formula & space group & theory & net magnetic moment μ [μ_B/atom] & lab value \\
\hline
FeF$_3$ (iron(III) fluoride) & I4/mmm, #139 & r2SCAN+U & 0.0 & - \\
antiperovskite Lu$_3$AlC & - & r²SCAN & 0.0 & - \\
Y$_3$CoRuSi$_3$ & Cmc2$_1$, #36 & r²SCAN & 0.0 & - \\
Y$_3$AlO$_6$ & Cmc2$_1$, #36 & r²SCAN & 0.0 & - \\
monoclinic LaMn$_7$O$_{12}$ & - & r2SCAN+U & 1.4 & net moment = 0.2 μB/atom (a remanent moment, at a low temperature, by magnetisation measurements, on a polycrystal) \\
KH4Cl5 & I41md & r2SCAN+rVV10 & 0.0 & - \\
seifertite (silica) & Pbcn, #60 & PBE & 0.0 & - \\
Sc$_2$Be$_{15}$Al$_2$ & R$\bar{3}$m, #166 & PBE & 0.0 & - \\
Cs$_3$CoO$_3$(O$_2$) & Imma, #74 & r2SCAN+U & 0.0 & - \\
Sc$_3$Ti$_2$Ga$_3$ & P6$_3$/mcm, #193 & PBE & 0.0 & - \\
PbNiO3 & Pnma & r2SCAN+U & 0.0 & - \\
AgTiF6 & Pmc21 & r2SCAN+U & 0.0 & - \\